Within PW91, Hg2PbSn (Cmmm) is found to have a theoretical bandgap of 0.0 eV.
Within DFT (PBEsol), the (101) Cu2Al3 surface (I4/mmm) (5.4 Å film) is found to have a theoretical bandgap of 0.0 eV.
LaMn2Ir2As12 (C2/m) was studied in DFT (PBEsol), where its theoretical bandgap equals 0.0 eV.
Within DFT (PBE), SrCaTi2O6 (I-42m) is found to have a theoretical bandgap of 2.1 eV.
ordered Hf0.5Ti0.5O2 (Pmmm) was studied in PBE0, where its theoretical bandgap equals 4.1 eV. When Hf0.5Ti0.5O2 (orthorhombic, Pbcn) is measured, the optical gap is 3.42 eV (film, as deposited, indirect allowed transition, XPS Hf:Ti 0.48:0.52, optical absorption).
the (100) NaLaCd4P4 surface (P2/m) (21.0 Å film) was studied in HSE06@PBE, where its theoretical bandgap equals 1.5 eV.
A nanosheet of GeCrTe3 (R-3) (2 layers) was studied in r²SCAN+rVV10, where its theoretical bandgap equals 0.5 eV. As measured, bulk GeCrTe3 (R-3) has a band gap of 0.6 eV (indirect, approximate).
Within HSE06@PBE, the (11-20) ordered Sn0.25Si0.75C surface (P3m1) (8.0 Å film) is found to have a theoretical bandgap of 1.0 eV.
SnGeSi4O12 (C2) was studied in DFT (PBE), where its theoretical bandgap equals 3.7 eV.
Within DFT-LDA, the (001) surface of Pt2Mo-type VNi2 (Immm) (3.7 Å film) is found to have a theoretical bandgap of 0.0 eV.
Cd6ZnHgSe8 (P1) was studied in PW91, where its theoretical bandgap equals 0.4 eV.
Within PBE+D3(BJ), a nanosheet of ordered GaTe0.5S0.5 is found to have a theoretical bandgap of 0.9 eV.
Within PBE0@PBE, ordered Cd0.5Zn0.5Se (P-4m2) is found to have a theoretical bandgap of 2.2 eV. As measured, Cd0.5Zn0.5Se (alloy, F-43m) has a band gap of 2.1 eV (experimental value quoted from Adachi's 2009 compilation).
Within HSE06@PBE, Li2CdSiO4 (Pmn2_1) is found to have a theoretical bandgap of 4.6 eV.
A (001)-oriented slab of KI (about 10 Å thick, with Na for the outermost K) was studied in PW91, where its theoretical bandgap equals 3.5 eV.
Within HSE06 hybrid DFT, the (10-10) 4H-SiC surface (P6_3mc) (8.0 Å film, hydrogen-capped) is found to have a theoretical bandgap of 3.8 eV. In experiments on bulk SiC (4H, P63mc), the band gap is 3.26 eV (below 5 K).
NbVO5 (Pmn21) was studied in DFT (PBE), where its theoretical bandgap equals 1.8 eV.
Within PBE+D3(BJ), the (100) surface of SrBiO2Cl (Cmcm) (8.5 Å film) is found to have a theoretical bandgap of 1.5 eV. In experiments on bulk SrBiO2Cl (Cmcm), the band gap is 3.5 eV (powder).
perovskite MgGeO3 (Pnma) was studied in HSE06@PBE, where its theoretical bandgap equals 4.6 eV. When MgGeO3 (Pbca) is measured, the optical gap is 5.68 eV (polycrystal, 295 K, diffuse reflectance).
Within HSE06+D3(BJ), a nanosheet of 4H-SnS2 (P6_3mc) (1 layer) is found to have a theoretical bandgap of 2.4 eV. Experimentally, bulk SnS2 (4-layer polytype, P63mc) has a band gap of 2.22 eV (optical absorption).
The (111) surface of Mo (Im-3m) (4.5 Å film) was studied in BLYP, where its theoretical bandgap equals 0.0 eV. In experiments on bulk Mo (Im-3m), the band gap is 0 eV (a metal, no gap).
Within HSE06 hybrid DFT, Bi3SbSe3Te3 (Pm) is found to have a theoretical bandgap of 0.4 eV.
the (111) vacancy-ordered double perovskite Cs2TeI6 surface (20.1 Å film) was studied in DFT (PBEsol), where its theoretical bandgap equals 1.3 eV. In the lab, bulk Cs2TeI6 (Fm-3m) shows an optical gap of 1.59 eV (UV-vis reflectance).
Within HSE06@PBE, high quartz (SiO2) is found to have a theoretical bandgap of 7.4 eV. As measured, SiO2 (phase not stated) has a band gap of 9.0 eV (indirect).
The (100) surface of ZrO2 (Pca21) (8.0 Å film) was studied in HSE06@PBE, where its theoretical bandgap equals 5.6 eV. When bulk ZrO2 (monoclinic, P21/c) is measured, the band gap is 5.83 eV (direct).
LiNbS3 (R-3) was studied in HSE06@PBE, where its theoretical bandgap equals 1.9 eV.
the (100) In2GaP3 surface (I-4m2) (6.1 Å film) was studied in DFT (PBEsol), where its theoretical bandgap equals 0.3 eV.
The (11-20) surface of BaSi2 (P6/mmm) (10.3 Å film) was studied in PBE+D3, where its theoretical bandgap equals 0.0 eV. In the lab, bulk BaSi2 (Pnma) shows a band gap of 1.24 eV (diffuse reflectance).
MgCuF3 (Pm-3m) was studied in vdW-DF-cx, where its theoretical bandgap equals 0.0 eV.
Within HSE06@PBE, Hf3Si3N8 (Imm2) is found to have a theoretical bandgap of 2.6 eV.
CdCl2 (R-3m) was studied in DFT-LDA, where its theoretical bandgap equals 3.1 eV. As measured, CdCl2 (R-3m) has a band gap of 6.4 eV (single crystal, near-normal-incidence reflectance).
luzonite-type InGa3P4 (P-43m) was studied in HSE06@PBE, where its theoretical bandgap equals 2.0 eV.